DFT (r2SCAN) gives NbWV2O8 [Cmm2, no. 35] (FM) a magnetic moment of 0.3 μB per atom.
hybrid DFT (HSE06) predicts that Ba2TiRuO6 [Fm-3m, no. 225] (starting from the I4/m structure) (remark: doubtful) has a magnetic moment of 0.2 μB per atom.
DFT-PBEsol gives CaHfNi10 [P6/mmm] a magnetic moment of 0.2 μB per atom.
DFT-PBEsol predicts that MnNi2P [Fm-3m, no. 225] has a magnetic moment of 1.0 μB per atom.
DFT (LDA) gives L10 CoPt [P4/mmm] (spins alternating (100) planes) a magnetic moment of 0.0 μB per atom. As measured, CoPt (P4/mmm) has a net moment of 1.2 μB/atom.
DFT (LDA) gives MnVO4 [P21/c, no. 14] (+2.4% (010) biaxial strain, out-of-plane dimension fixed) a magnetic moment of 0.6 μB per atom.
DFT-PBEsol gives Fe5Co3 [Cmmm, no. 65] a magnetic moment of 2.3 μB per atom.
DFT-PBEsol predicts that CrFePtPd [Pmm2, no. 25] has a magnetic moment of 0.0 μB per atom.
AM05 predicts that B20 CrSi has a magnetic moment of 0.0 μB per atom.
DFT (r2SCAN) gives CrTa2VO8 [Cmmm, no. 65] a magnetic moment of 0.0 μB per atom.
DFT-PBE gives tetragonal Fe2As [P4/nmm] (+1.5% biaxial strain in the (001) plane, other dimensions held) a magnetic moment of 1.1 μB per atom.
WC gives Cu2CoSnSe4 [Fmm2] (+2.25% shear strain between [100] and [010]) a magnetic moment of 0.0 μB per atom.
DFT (LDA) predicts that ZrV3N4 [Pm-3m, no. 221] (at the lattice parameters of Hf3ZrN4) has a magnetic moment of 0.2 μB per atom.
DFT (r2SCAN) predicts that RuCoAgAl [F-43m, no. 216] has a magnetic moment of 0.5 μB per atom.
DFT (r2SCAN) predicts that Li3V3TiO8 [P21/c, no. 14] has a magnetic moment of 0.0 μB per atom.
PBEsol+D3(BJ)-ATM gives Sr2RuNbO6 [I4/m, no. 87] ((001) biaxial strain, ε = +1.5%) a magnetic moment of 0.1 μB per atom.
LAK gives W2MnFe [P4/mmm, no. 123] (at the lattice parameters of V2MnFe) a magnetic moment of 0.5 μB per atom.
DFT-PBE predicts that CoSi2 [P6/mmm, no. 191] (remark: doubtful) has a magnetic moment of 0.0 μB per atom.
DFT-PBEsol gives NdYLu2O6 [R32, no. 155] a magnetic moment of 0.3 μB per atom.
DFT-PBE gives LaFeCu4Sn [Pnma, no. 62] a magnetic moment of 0.0 μB per atom.
DFT (r2SCAN) gives LiFeGe2O6 [C2/c, no. 15] a magnetic moment of 0.0 μB per atom.
vdW-DF2 predicts that rutile VO2 has a magnetic moment of 0.3 μB per atom.
DFT-PBEsol predicts that cubic SrRuO3 [Pm-3m] (at 5 GPa) has a magnetic moment of 0.3 μB per atom. In the lab, SrRuO3 (Pnma) shows a net moment of 0.324 μB/atom (roughly, extrapolated to 0 K, by SQUID magnetometry, on a single crystal).
PW91 gives TiCoAl2 [Fm-3m, no. 225] (at the lattice parameters of FeCoAl2) a magnetic moment of 0.3 μB per atom.
DFT-PBEsol gives Ir2Co3Ni [C2/m, no. 12] (+1.2% uniaxial deformation along [001]) a magnetic moment of 0.9 μB per atom.
DFT (r2SCAN) predicts that Na3VF8 [Cmcm] has a magnetic moment of 0.0 μB per atom.
mBJ gives perovskite KNiF3 (+2.4% [110] uniaxial strain, lateral dimensions fixed) a magnetic moment of 0.0 μB per atom.
rev-vdW-DF2 gives NiPS3 [C2/m, no. 12] (applied [010]–[001] shear of +3.6%) a magnetic moment of 0.0 μB per atom.
DFT (r2SCAN) gives Na2MgCoF6 [P4/mmm, no. 123] a magnetic moment of 0.0 μB per atom.
DFT-PBEsol predicts that EuBi3 [P4/mmm, no. 123] ((001) biaxial strain, ε = -0.75%) has a magnetic moment of 0.0 μB per atom.
LDA+U gives NaCrO2 [C2/m, no. 12] (at the lattice parameters of CuCrO2) a magnetic moment of 0.0 μB per atom.
DFT-PBEsol predicts that CoFe [Cmmm, no. 65] (+2.25% [001] uniaxial strain, lateral dimensions fixed) has a magnetic moment of 2.2 μB per atom. Measurements on unstrained CoFe (ordered CsCl type, Pm-3m) find a saturation moment per atom of 2.5 μB (298 K, atomically ordered, approximate value).